1. TiTaRu2 (P4/mmm, No. 123), +2% uniaxial deformation along [001]: GGA-PBEsol volume 14.9 Å³ per atom
2. AgCrSe2 (R3m), +0.5% biaxial strain in the (0001) plane: GGA-PBE volume 21.6 Å³ per atom; vs experiment: unstrained AgCrSe2 (R3m): volume = 20.66 Å³/atom (4 K, diffraction)
3. TaNb2C3 (P-6m2, No. 187), -1.2% equibiaxial strain in (0001): GGA-PBEsol volume 12.7 Å³ per atom
4. hexagonal germania: revPBE+D3 volume 13.5 Å³ per atom; vs experiment: volume = 13.54 Å³/atom (298 K, diffraction)
5. orthorhombic SZO (Pnma, No. 62): PET-OMat-S (machine-learned potential) volume 14.2 Å³ per atom; vs experiment: volume = 13.79 Å³/atom (diffraction)
6. ordered Mg0.5Cd0.5S0.5Te0.5 (P3m1, No. 156), +3% equibiaxial strain in (0001): r²SCAN volume 30.1 Å³ per atom
7. Al2NP (R3m, No. 160), -2% uniaxial deformation along [1-100]: PBE+D3 volume 15.0 Å³ per atom
8. CoAgGa2 (Amm2, No. 38): GGA-PBE volume 17.1 Å³ per atom
9. AgInS2 (AIS) (P3m1, No. 156): PET-OMat-S (machine-learned potential) volume 25.5 Å³ per atom; vs experiment: AgInS2 (R-3m): volume = 19.76 Å³/atom (diffraction)
10. cubic lead hafnate: GGA-PBE volume 14.4 Å³ per atom; vs experiment: PbHfO3 (Pbam): volume = 13.97 Å³/atom (diffraction)
11. Cd2AlNbS6 (R3), +1.5% biaxial strain in the (11-20) plane: GGA-PBE volume 22.1 Å³ per atom
12. Sr2TiSnO6 (Fm-3m, No. 225), -2% equibiaxial strain in (001): SevenNet-l3i5 (machine-learned potential) volume 12.7 Å³ per atom